Crystal & Space group & System & Method & Remark & Result & measured \\
\hline
monoclinic Ag$_3$Cu$_2$Al$_5$ & Cm, #8 & Si atom occupying an Al lattice site (next to 1 Ag, 6 Al and 5 Cu), on 1 of 15 sublattice sites & MACE-MPA-0 (machine-learned potential) & - & substitution energy 0.59 eV & - \\
rhombohedral Te$_2$As$_2$S & R$\bar{3}$m, #166 & - & r2SCAN+rVV10 & - & calculated bandgap 0.75 eV & - \\
GeBi2Se4 & R3m & sheet, 1 layer & TPSS & doubtful: the gap is so narrow that the bands may be crossed or inverted & calculated min. direct gap 0.449 eV & - \\
monoclinic Zn$_3$Ta$_2$O$_8$ & C2/c, #15 & - & DFT-r2SCAN & - & lattice parameter a 8.865 Å; lattice parameter b 8.411 Å; unit cell dimension c 9.505 Å; angle β between the conventional lattice vectors a and c 116.1 ° & a = 9.499, b = 8.411, c = 8.881 Å (single crystal, single-crystal X-ray diffraction, on the paper's own axes) \\
orthorhombic Zr$_3$GaO & Cmcm, #63 & (100) surface, film thickness 6.9 Å & DFT-r2SCAN & - & work function φ 3.13 eV & - \\
triclinic LaCu$_2$Zn$_{10}$ & P$\bar{1}$, #2 & neutral missing Cu atom, periodic cell with 26 atoms & BEEF-vdW & - & D(E) averaged from about 0.4 eV below to about 0.4 eV above E$_F$ 0.379 states/eV per atom & - \\
monoclinic PdCo$_3$SiGe$_3$ & Cm, #8 & (010) surface, film thickness 3.6 Å & DFT-PBEsol & doubtful: this method may have relaxed the cell to another structure than the given one & surface energy 1.54 J m-2 & - \\
Ag2S3 & Fdd2 & (100) surface, 6.0 Å film & r2SCAN+D4 & - & surface energy 0.54 J m-2 & - \\